Task: estimate the DFT (LDA) result for Zr2SnS2Se4 [P3m1] (+2.4% uniaxial strain along [11-20]).
Answer: volume per atom 23.4 Å3/atom

Q: What does rVV10 give for cotunnite-type stannous chloride?
A: The volume per atom is 26.4 Å3/atom.
Experimentally, it has a volume of 26.49 Å³/atom (diffraction).

Q: What does DFT-r2SCAN give for rhombohedral NaBiTe2 [R3m]?
A: The volume per atom is 33.8 Å3/atom.

Q: What does DFT-r2SCAN give for trigonal silver aluminum sulfide [P3m1] (-0.8% biaxial strain in the (11-20) plane)?
A: The volume per atom is 18.1 Å3/atom.
Experiment gives unstrained AgAlS2 (P3m1) a volume of 18.14 Å³/atom (diffraction).

Task: estimate the SevenNet-0 (machine-learned potential) result for MoGeO2 [R-3m] (remark: doubtful: it relaxed to a cell whose proportions differ from the given one's by over 8%).
Answer: volume per atom 13.8 Å3/atom

Task: estimate the DFT-r2SCAN result for orthorhombic Al2In2NAsSb2 [Fmm2].
Answer: volume per atom 24.4 Å3/atom

Task: estimate the PET-MAD-S 1.6 (machine-learned potential) result for Sr2Au [Pnnm] (+1.2% biaxial strain in the (010) plane).
Answer: volume per atom 41.7 Å3/atom

Task: estimate the HISS result for MnCo3Ga4 [P4/mmm] (+2% uniaxial strain along [001]).
Answer: volume per atom 13.3 Å3/atom

Task: estimate the MACE-MPA-0 (machine-learned potential) result for Fe5CoAl3Si3 [Imm2].
Answer: volume per atom 10.8 Å3/atom

Task: estimate the DFT-r2SCAN result for MgCdZnO3 [P3m1].
Answer: volume per atom 13.3 Å3/atom

Q: What does r²SCAN+rVV10 give for CoCuZnAl [Cmm2]?
A: The volume per atom is 12.0 Å3/atom.

Task: estimate the r²SCAN+D3(BJ)-ATM result for C15 TaV2 [Fd-3m] (+0.8% biaxial strain in the (111) plane).
Answer: volume per atom 14.8 Å3/atom
As measured, unstrained TaV2 (Fd-3m) has a volume of 15.29 Å³/atom (diffraction).

Q: What does HSEsol give for tetragonal dimanganese boride [I4/mcm]?
A: The volume per atom is 8.2 Å3/atom.
Measurements on it find a volume of 9.29 Å³/atom (diffraction).

Task: estimate the DFT-r2SCAN result for tetragonal lead diselenide [I4/mcm] (at 1.5 GPa).
Answer: volume per atom 26.5 Å3/atom

Task: estimate the r²SCAN-L result for tetragonal Hf2SiGeO8 [I-4m2].
Answer: volume per atom 11.2 Å3/atom

Task: estimate the HSE12s result for tetragonal Ti3Pd5 [P4/mmm] (+0.8% biaxial strain in the (110) plane).
Answer: volume per atom 15.4 Å3/atom